post-perovskite MgGeO$_{3}$ by PBE0 -> calculated VBM–CBM gap 5.5 eV; vs measured: MgGeO3 (Pbca): optical gap = 5.68 eV (polycrystal, 295 K, diffuse reflectance)
SrCaTiO$_{4}$ in P4/nmm, no. 129 by hybrid DFT (HSE06) -> calculated smallest direct gap 3.73 eV
CsLiSnSe$_{2}$ in Pnma, no. 62 by r2SCAN+rVV10 -> average volume per atom 31 Å3/atom
Be2I3Br in C2 by hybrid DFT (HSE06) -> calculated VBM–CBM gap 5.0 eV
Na$_{6}$MgCl$_{8}$ in Fm$\bar{3}$m, no. 225 by DFT (r2SCAN) -> average volume per atom 23 Å3/atom
Cu2ZnCl4 in I-42m by hybrid DFT (HSE06) -> calculated smallest direct gap 3.19 eV
CsMnCl3 in P63/mmc by r2SCAN+U -> theoretical density 3.35 g/cc, formation energy ΔE$_{cp}$ relative to the most competing phases -22 meV per atom; vs measured: CsMnCl3 (CsMnCl3 I (rhombohedral, 9-layer), R-3m): density = 3.48 g/cm³ (immersion)
CaFe$_{2}$Ge$_{2}$ in C2/m, no. 12 by DFT (r2SCAN) -> saturation magnetization 0.00 T, spin polarization ratio at the Fermi energy (absolute value) 0.0 %, energy change from FM to the most stable non-FM ordering -28.8 meV per magnetic atom
Pt$_{3}$Te$_{2}$Se$_{4}$ in C2/m, no. 12 by a Pourbaix diagram -> proportion of atoms other than O and H forming aqueous or gaseous species at 0.8 V and pH 1 67 %, volume of oxygen-bearing solid decomposition products relative to the original volume at 0.8 V and pH 1 0.0, Gibbs free energy relative to the stable Pourbaix phases at 0.8 V and pH 1 0.34 eV atom⁻¹
Tl2Sr2CoO7 in P-421m by DFT (r2SCAN) -> calculated smallest direct gap 1.32 eV
NaEuCl$_{3}$ in Cmcm, no. 63 by r2SCAN+rVV10 (remark: the magnetic order is undecided) -> magnetic moment 1.4 Bohr magnetons per atom
LuCo$_{5}$Pt$_{4}$ in I4/mmm, no. 139 by DFT (r2SCAN) -> formation energy ΔE$_{cp}$ relative to the most competing phases 43 meV per atom, D(E$_{F}$) 0.51 per eV per atom